First-principles data

optB88-vdW predicts that omega-Mo has a near-Fermi-level density of states (DOS, window half-width ≈ 0.2 eV) of 1.275 states/eV per atom and an average electron speed at the Fermi level of 4.370 10⁵ m/s.

Experimentally, Bi2Te3 (R-3m) has a C44 of 27.4 GPa (at room temperature, on a single crystal). MACE-MPA-0+D3(BJ) (machine-learned potential) gives rhombohedral Bi2Te3 [R-3m, no. 166] an elastic stiffness coefficient c44 of 25.58 GPa and a Poisson's ratio (Voigt–Reuss–Hill average) of 0.302.